hcp Dy (P63/mmc): theory against experiment

Shear modulus
- expt.: 25.4 GPa (hcp)
- expt.: 24.7 GPa (α, 298 K)
- expt.: 25.5 GPa (polycrystal, 298 K)
- expt.: 25.92 GPa
- calculated, RPBE: 26.2 GPa
- calculated, r2SCAN+D3: 30 GPa
- calculated, revPBE+D3: 26.8 GPa
- calculated, optB88-vdW: 24.9 GPa
- calculated, DFT-LDA: 26.1 GPa
- calculated, DFT (PBE): 25.4 GPa
- calculated, optB86b-vdW: 25.6 GPa
- calculated, PBE+D3: 26.2 GPa
- calculated, MS2: 26.6 GPa
- calculated, vdW-DF-cx: 26.1 GPa
- calculated, DFT (PBEsol): 26.1 GPa
- calculated, DFT (r2SCAN): 29 GPa
- calculated, BEEF-vdW: 25.6 GPa
- calculated, LAK: 30.2 GPa

C13
- expt.: 22.33 GPa (α, hcp, single crystal, 298 K, adiabatic)
- expt.: 21.8 GPa (295 K, measured values compiled by Hearmon)
- expt.: 22.3 GPa (hcp, single crystal, 298 K)
- calculated, optB86b-vdW: 26.5 GPa
- calculated, DFT (PBE): 24.9 GPa
- calculated, revPBE+D3: 23.7 GPa
- calculated, AM05: 25 GPa
- calculated, LAK: 17.8 GPa
- calculated, PBE+D3: 25 GPa
- calculated, optB88-vdW: 27.1 GPa
- calculated, DFT (PBEsol): 25.6 GPa
- calculated, DFT (r2SCAN): 17 GPa
- calculated, vdW-DF3-opt2: 26.5 GPa
- calculated, BEEF-vdW: 26.6 GPa
- calculated, DFT-LDA: 29.9 GPa
- calculated, BLYP: 26.2 GPa
- calculated, revTPSS: 25.6 GPa

Poisson's ratio
- expt.: 0.247
- expt.: 0.243 (derived from other measured elastic data)
- calculated, MS2: 0.236
- calculated, r2SCAN+D3: 0.215
- calculated, BLYP: 0.255
- calculated, DFT-LDA: 0.265
- calculated, DFT (r2SCAN): 0.218
- calculated, BEEF-vdW: 0.249
- calculated, DFT (PBEsol): 0.244
- calculated, revPBE: 0.227
- calculated, optB88-vdW: 0.257
- calculated, PBE+D3: 0.239
- calculated, vdW-DF3-opt2: 0.251
- calculated, vdW-DF2: 0.262
- calculated, LAK: 0.217
- calculated, DFT (PBE): 0.239

Lattice constant c
- expt.: 5.646 Å (hcp)
- expt.: 5.62 Å (hcp)
- expt.: 5.65 Å (hcp (α), 297 K)
- expt.: 5.66 Å (hcp, 298 K)
- calculated, BEEF-vdW: 5.628 Å
- calculated, revPBE: 5.685 Å
- calculated, vdW-DF-cx: 5.529 Å
- calculated, RPBE: 5.707 Å
- calculated, rev-vdW-DF2: 5.561 Å
- calculated, LAK: 5.906 Å
- calculated, SCAN: 5.567 Å
- calculated, DFT (r2SCAN): 5.759 Å
- calculated, DFT-LDA: 5.455 Å
- calculated, DFT (PBE): 5.631 Å
- calculated, revTPSS: 5.554 Å
- calculated, vdW-DF2: 5.714 Å
- calculated, DFT (PBEsol): 5.533 Å
- calculated, r2SCAN+D3: 5.702 Å

C11
- expt.: 74.3 GPa (single crystal, 300 K)
- expt.: 74 GPa (single crystal)
- expt.: 74.66 GPa (α, hcp, single crystal, 298 K, adiabatic)
- expt.: 77.5 GPa (hexagonal, single crystal, 4.2 K)
- calculated, MS2: 72.2 GPa
- calculated, revPBE+D3: 73.2 GPa
- calculated, vdW-DF-cx: 74.6 GPa
- calculated, AM05: 72.3 GPa
- calculated, revTPSS: 72.7 GPa
- calculated, DFT (r2SCAN): 78 GPa
- calculated, optB88-vdW: 73.1 GPa
- calculated, rVV10: 72.5 GPa
- calculated, rev-vdW-DF2: 73.4 GPa
- calculated, PBE+D3: 73.1 GPa
- calculated, DFT-LDA: 81.2 GPa
- calculated, DFT (PBE): 70.7 GPa
- calculated, DFT (PBEsol): 74.4 GPa
- calculated, vdW-DF2: 68.4 GPa

Density
- expt.: 8.55 g/cm³ (hcp, 293 K)
- expt.: 8.54 g/cm³ (hexagonal)
- expt.: 8.551 g/cm³ (298 K)
- calculated, DFT (r2SCAN): 8.36 g/cm³

C44
- expt.: 24.3 GPa (single crystal)
- expt.: 24.7 GPa (single crystal, 300 K)
- expt.: 24.27 GPa (α, hcp, single crystal, 298 K, adiabatic)
- expt.: 24 GPa (α, hcp, 300 K)
- calculated, DFT (PBE): 25.3 GPa
- calculated, DFT-LDA: 23 GPa
- calculated, DFT (PBEsol): 24.5 GPa
- calculated, optB88-vdW: 23.6 GPa
- calculated, rev-vdW-DF2: 24.2 GPa
- calculated, revPBE: 25.4 GPa
- calculated, vdW-DF-cx: 24.6 GPa
- calculated, LAK: 28.9 GPa
- calculated, optB86b-vdW: 24.4 GPa
- calculated, rVV10: 24.7 GPa
- calculated, DFT (r2SCAN): 25.3 GPa
- calculated, r2SCAN+D3: 28 GPa
- calculated, AM05: 25.1 GPa
- calculated, MS2: 26.3 GPa

Debye temperature
- expt.: 186 K
- expt.: 158 K (298 K, calorimetric)
- expt.: 183 K (low-temperature limit)
- expt.: 157 K (approximate value)
- calculated, RPBE: 184 K
- calculated, DFT (PBEsol): 181 K
- calculated, DFT (PBE): 180 K
- calculated, r2SCAN+D3: 195 K
- calculated, AM05: 181 K
- calculated, DFT (r2SCAN): 194 K
- calculated, rev-vdW-DF2: 179 K
- calculated, vdW-DF3-opt2: 180 K
- calculated, rVV10: 180 K
- calculated, optB86b-vdW: 180 K
- calculated, optB88-vdW: 178 K
- calculated, DFT-LDA: 180 K
- calculated, revPBE: 184 K
- calculated, BEEF-vdW: 181 K

C12
- expt.: 25.5 GPa (hexagonal, single crystal, 298 K)
- expt.: 26.2 GPa (hcp, single crystal, 298 K)
- expt.: 25 GPa (hexagonal, single crystal, 4.2 K)
- expt.: 26.16 GPa (hexagonal, single crystal, 298 K)
- calculated, DFT-LDA: 24.5 GPa
- calculated, vdW-DF3-opt2: 22.6 GPa
- calculated, LAK: 29.4 GPa
- calculated, DFT (r2SCAN): 25.9 GPa
- calculated, revPBE+D3: 19.5 GPa
- calculated, BEEF-vdW: 22.4 GPa
- calculated, DFT (PBEsol): 21.1 GPa
- calculated, rev-vdW-DF2: 22 GPa
- calculated, PBE+D3: 20.4 GPa
- calculated, optB88-vdW: 22.9 GPa
- calculated, rVV10: 22.4 GPa
- calculated, revTPSS: 19.8 GPa
- calculated, DFT (PBE): 20.1 GPa
- calculated, MS2: 18.9 GPa

Volume
- expt.: 31.53 Å³/atom (49 K, diffraction)
- expt.: 31.52 Å³/atom (diffraction)
- calculated, PBE+D3: 30.3 Å³/atom
- calculated, MS2: 30.45 Å³/atom
- calculated, AM05: 30.38 Å³/atom
- calculated, BLYP: 32.87 Å³/atom
- calculated, LAK: 34.14 Å³/atom
- calculated, DFT (PBEsol): 30.02 Å³/atom
- calculated, DFT (r2SCAN): 32.29 Å³/atom
- calculated, BEEF-vdW: 31.77 Å³/atom
- calculated, vdW-DF3-opt2: 30.28 Å³/atom
- calculated, RPBE: 33.4 Å³/atom
- calculated, DFT (PBE): 31.94 Å³/atom
- calculated, revPBE+D3: 30.09 Å³/atom
- calculated, DFT-LDA: 28.35 Å³/atom
- calculated, SCAN: 31.01 Å³/atom